Simulation summary

[MACE-MPA-0 (machine-learned potential)] SrZn4Ge3 (space group P4/mmm): polycrystalline shear modulus in the Voigt-Reuss-Hill approximation = 20.22 GPa, Young's modulus (Voigt–Reuss–Hill average) = 54.01 GPa, elastic tensor component C11 = 83.37 GPa, elastic tensor component C12 = 28.69 GPa, elastic tensor component C13 = 48.33 GPa, elastic tensor component C33 = 78.98 GPa
[DFT-r2SCAN] UPSe (space group P4/nmm), +2.4% uniaxial strain along [001]: magnetic moment per atom = 0.84 μ_B/atom [experiment: unstrained UPSe (I4/mmm): saturation moment per atom = 0.3433 μB (5 K, spontaneous moment from easy-axis magnetisation)]
[DFT-HSE06] FeCo3Si2 (space group C2/m), at 5 GPa: magnetic moment per atom = 1.17 μ_B/atom
[DD-PBE0] P2OS2 (space group C2/m): theoretical band gap = 1.88 eV